DFT results

Within PET-OMAD-S (machine-learned potential), Ge2SnN4 (Pm) is found to have a bulk modulus B_0 of 102 GPa.
lithium antimonide (No. 194) was studied in DFT (LDA), where its V/N equals 18.3 Å^3/atom. In experiments on it, the volume is 19.88 Å³/atom (diffraction).
The (010) face of HfTiSi₂ (No. 26) (5.1 Å film) was studied in DFT (LDA), where its N(E) within ~0.2 eV of E_F equals 1.134 states/eV per atom.
chalcopyrite cadmium germanium arsenide was studied in DFT (r2SCAN) (remark: doubtful: the gap is so narrow that the bands may be crossed or inverted), where its calculated E_g equals 0.11 eV. In the lab, it shows a band gap of 0.57 eV.
In₃Ga₂P₃As₂ (No. 44) was studied in DFT-PBEsol (remark: doubtful: the gap is so narrow that the bands may be inverted), where its hole conductivity effective mass (directional harmonic mean) equals 0.070 m0.
Pb substituting for Ga (next to 3 P and 1 Sb) in In2Ga2PSb3 (R3m) (25% Pb) was studied in optB88-vdW, where its N(E) within ~0.4 eV of E_F equals 0.178 states/eV per atom.
Within TPSS, a Se-on-As substitution in aluminum arsenide (No. 119) (under -1% of biaxial strain in the (001) plane, 1 in 27) (remark: doubtful: it includes the strain energy of another functional's geometry) is found to have a ΔE_sub of 0.28 eV.
Within DFT (r2SCAN), an Al-on-Ge substitution in Si₂GeO₆ (No. 5) (1 in 4) is found to have a total magnetic moment per cell of 1 Bohr magnetons and a maximum local spin moment of 0.214 Bohr magnetons.
Within DFT (LDA), the (11-20) surface of Ca2PI (R-3m) (12.9 Å film) is found to have a VBM depth below vacuum of 4.09 eV.
Within DFT-PBEsol, the (112̄0) face of Ba₂PtAuAs₂ (No. 187) (6.6 Å film) is found to have a calculated E_g of 0.00 eV.
Within DFT-PBEsol, CdGe3S4 (R3m) is found to have a calculated E_g of 0.00 eV.
A (100)-cut slab of MgW (about 12 Å thick, with Li for the outermost Mg) was studied in DFT-PBE, where its electron work function equals 3.25 eV.